Simulation summary

Crystal	Space group	Case	experimental value	Functional	Result
tetragonal Al₂NiCo	P4/mmm	Pt atom occupying a Co lattice site, doped with 25% platinum	-	PBEsol	cell parameter a 2.875 angstrom; lattice parameter c 5.766 angstrom; average bond length at the dopant site (8 nearest neighbors) 2.559 angstrom; change in cell volume per atom 3.652 %
ThCr2Si2-type Ru₂BaAs₂	-	-	a = 4.152, c = 12.25 Å (ThCr2Si2-type tetragonal, 300 K, powder XRD)	PBE	cell parameter a 4.195 angstrom; lattice parameter c 12.33 angstrom
cubic SnC₇	P-43m	Al atom occupying a Sn lattice site, 1 out of 4	-	r²SCAN	cell parameter a 3.971 angstrom; average bond length at the dopant site (4 nearest neighbors) 1.821 angstrom; change in cell volume per atom -3.308 %
tetragonal Co₉Ta₂Ti	P4/mmm	Ni atom occupying a Co lattice site (site 4 of 4), doped with 11.1% nickel	-	PBEsol	cell parameter a 3.584 angstrom; lattice parameter c 10.62 angstrom; average bond length at the dopant site (12 nearest neighbors) 2.506 angstrom; change in cell volume per atom 0.248 %
InAlP2	Pmc21	-	-	PBEsol	cell parameter a 3.996 angstrom; b-axis lattice constant 6.923 angstrom; lattice parameter c 6.575 angstrom
cubic Mg₂Si	Fm-3m	-	a = 6.34 Å (300 K), density = 1.99 g/cm³ (cubic, 298 K)	PBE	cell parameter a 6.359 angstrom; theoretical density 1.981 g/cm³; nearest-neighbor distance averaged over all atoms 2.754 angstrom; average distance d_avg from Mg to the 4 nearest atoms 2.754 angstrom
B1 NaCl	-	-	a = 5.64 Å (298 K), density = 2.164 g/cm³ (from X-ray lattice constant)	r²SCAN	cell parameter a 5.586 angstrom; theoretical density 2.227 g/cm³; nearest-neighbor distance averaged over all atoms 2.793 angstrom; shortest interatomic distance 2.793 angstrom
alpha-ThSi2-type LaSi2	I41/amd	Al substituting for Si, 1 in 20	-	PBE	cell parameter a 4.335 angstrom; lattice parameter c 13.95 angstrom; average bond length at the dopant site (3 nearest neighbors) 2.442 angstrom; change in cell volume per atom 0.520 %
rhombohedral ZnSiTe₃	R3m	-	-	rev-vdW-DF2	cell parameter a 4.012 angstrom; lattice parameter c 27.42 angstrom; theoretical density 6.207 g/cm³; nearest-neighbor distance averaged over all atoms 2.748 angstrom; mean interlayer distance 9.141 angstrom
NbMoN2	P63/mmc	-	-	PBE	cell parameter a 2.889 angstrom; lattice parameter c 11.58 angstrom; theoretical density 8.603 g/cm³; nearest-neighbor distance averaged over all atoms 2.182 angstrom; shortest interatomic distance 2.155 angstrom
hexagonal MoZrN₂	P-6m2	-	-	r²SCAN	cell parameter a 2.983 angstrom; lattice parameter c 5.699 angstrom
monoclinic Ta₃Ge₂Si₄	C2	-	-	PBE	cell parameter a 4.874 angstrom; b-axis lattice constant 8.442 angstrom; lattice parameter c 6.664 angstrom; theoretical density 9.694 g/cm³; nearest-neighbor distance averaged over all atoms 2.598 angstrom; β (conventional cell) 90.09 deg